{"compound": "orthorhombic copper germanate", "space_group": "Pmma, orthorhombic", "system": "uniaxial [010] strain of -1.5%, laterally clamped", "method": "TASK", "remark": "not the ground state", "net moment [μB/atom]": 0.20}
{"compound": "cubic NbNiCo4", "space_group": "F-43m, cubic", "method": "r2SCAN+rVV10", "net moment [μB/atom]": 1.04}
{"compound": "orthorhombic FeB (iron monoboride)", "space_group": "Cmcm, orthorhombic", "system": "+2.25% [100]/[001] shear strain", "method": "HSE06 hybrid DFT", "remark": "doubtful: the cell isn't fully relaxed", "net moment [μB/atom]": 1.36, "experiment": "unstrained FeB (beta-FeB type, Pnma): saturation moment per atom = 0.55 μB (4 K, magnetometry)"}
{"compound": "tetragonal VPdPt2", "space_group": "P4/mmm, tetragonal", "method": "SCAN", "net moment [μB/atom]": 0.34}
{"compound": "tetragonal CrFe2Pd2", "space_group": "I4/mmm, tetragonal", "method": "r2SCAN meta-GGA", "remark": "doubtful", "net moment [μB/atom]": 0.61}
{"compound": "tetragonal Mg6LaTi", "space_group": "P4/mmm, tetragonal", "method": "TPSS", "remark": "not the ground state", "net moment [μB/atom]": 0.14}
{"compound": "Y2RuCo3", "space_group": "R-3m", "method": "WC", "net moment [μB/atom]": 0.47}
{"compound": "tetragonal Nb5Fe", "space_group": "P4/mmm, tetragonal", "method": "WC", "remark": "doubtful", "net moment [μB/atom]": 0.07}